Simulation summary

With PET-OMAD-S (machine-learned potential), we obtain for In (space group I4/mmm) (remark: doubtful) an average volume per atom of 25.6 Å³/atom. When it is measured, the volume is 26.14 Å³/atom (diffraction).
With revPBE+D3(BJ), we obtain for fcc Ca an average volume per atom of 40.1 Å³/atom. Measurements on it find a volume of 43.34 Å³/atom (diffraction).
Calculations on AlInGa2Sb4 (space group Pm) (3/3 SL) with PET-OMat-S (machine-learned potential) yield an average volume per atom of 31.7 Å³/atom.
With PET-OMat-S (machine-learned potential), we obtain for InGaSb2 (space group P-4m2) (2/2 SL) an average volume per atom of 33.2 Å³/atom.
With PET-OMAD-S (machine-learned potential), we obtain for CuIr (space group P4/mmm) (3/3 SL) an average volume per atom of 12.8 Å³/atom.
With DFT-PBE, we obtain for NbVW2Ge4Si4 (space group Pmma) (2/2 SL) an average volume per atom of 14.6 Å³/atom.
With MACE-MPA-0 (machine-learned potential), we obtain for NbVO4 (space group Pmn21) (2/2 SL) an average volume per atom of 11.7 Å³/atom.
With DFT-PBE, we obtain for ZrNbCN (space group P4/mmm) (1/1 SL) an average volume per atom of 11.7 Å³/atom.
With DFT-PBEsol, we obtain for chalcopyrite AgAlS2 (space group I-42d) an average volume per atom of 20.7 Å³/atom. In the lab, it shows a volume of 20.80 Å³/atom (diffraction).
With PET-MAD-S 1.6 (machine-learned potential), we obtain for Y2CF (space group R-3m) an average volume per atom of 16.5 Å³/atom.
With DFT-PBEsol, we obtain for Cd4S2TeSe (space group P-4m2) (1/1 SL) an average volume per atom of 27.9 Å³/atom.
With PET-MAD-S 1.6 (machine-learned potential), we obtain for wurtzite CdS (space group P63mc) an average volume per atom of 25.4 Å³/atom. In the lab, it shows a volume of 25.12 Å³/atom (diffraction).